Simulation summary

Compound	Space group	measured	Method	Cell volume per atom [Å3/atom]
C₇H₇IO	Pca2₁, #29	-	r2SCAN+rVV10	11.3
Mo₂Cs₃I₉	P6₃/mmc, #194	volume = 40.18 Å³/atom (diffraction)	r2SCAN+U+rVV10	41.6